[GW (G0W0 from PBE)] lithium tantalum niobium oxide Li₂TaNbO₆ [R3], at 8 GPa: calculated smallest direct gap = 5.284 eV
[GGA-PBEsol] platinum germanide PtGe [F4̄3m]: volume = 21 Å³ per atom [observed: PtGe (Pnma): volume 16.14 Å³/atom (diffraction)]
[PBEsol+D3] β-Sn₃N₄ [P6₃/m] (remark: doubtful): elastic constant C11 = 107.6 GPa, elastic constant C12 = 149.5 GPa, elastic constant C13 = 72.28 GPa, elastic constant C33 = 247.3 GPa, elastic constant C44 = 31.68 GPa
[PBE+D3(BJ)] indium gallium oxide InGaO₂ [R3m]: calculated band gap = 0.0 eV
[GGA-PBE] In2GaSb3S9, sheet: mean electron effective mass = 0.19 electron masses
[GGA-PBEsol] Ni₃Si₅Sb [P3m1], on the lattice of Ni3Si5As: density of states within about 0.2 eV of the Fermi level = 0.258 states/eV per atom
[PBE+U] cubic SrTiO₃, -0.8% uniaxial strain along [111]: lowest optical phonon at the zone centre (negative if imaginary) = 119.6 cm⁻¹
[GGA-PBEsol] Rb₂LiSbI₆ [Fm3̄m]: formation energy = -1.1 eV per atom
[GGA-PBE] Ni: elastic constant C12 = 156.2 GPa, elastic constant C44 = 127.4 GPa, largest spin moment on one atom = 0.650 μB, Poisson's ratio (Hill average) = 0.294, longitudinal speed of sound in a polycrystal = 5.975 km/s, transverse speed of sound in a polycrystal = 3.227 km/s [observed: C12 147.3 GPa (cubic, single crystal, 298 K), C44 125 GPa (fcc), ordered moment 0.6 μB (for Ni, reduced to saturation at 0 K), Poisson's ratio 0.31 (fcc), longitudinal speed of sound 5.79 km/s, transverse speed of sound 2.96 km/s (293 K, isotropic solid)]
[PET-MAD-S 1.6 (machine-learned potential)] Ga5NP2As2 [R3m]: volume = 19 Å³ per atom
[r²SCAN] lead zirconium titanium oxide Pb₃ZrTi₂O₉ [P4/mmm]: calculated smallest direct gap = 1.968 eV
[SCAN] Ga₄As₃Bi [Pmm2]: density of states within about 0.2 eV of the Fermi level = 0.012 states/eV per atom
[GGA-PBEsol] Sc₂ZrAs₂S₂ [Pmmm], +3% biaxial strain in the (010) plane, other dimensions held: calculated band gap = 0.0 eV
[r2SCAN+rVV10] hexagonal GeSb₂Te₄ [R3̄m]: calculated smallest direct gap = 0.427 eV
[PBE0@PBE] indium gallium aluminum oxide In₂GaAlO₆ [R3]: calculated band gap = 4.5 eV
[GGA-PBE] Mn-Fe-Co compound MnFe₂Co [C2/m]: lattice constant a = 8.525 Å, lattice constant b = 4.011 Å, lattice constant c = 5.659 Å, density = 8.209 g/cm³, mean distance to the nearest neighbour = 2.446 Å, β of the conventional cell = 109.4 °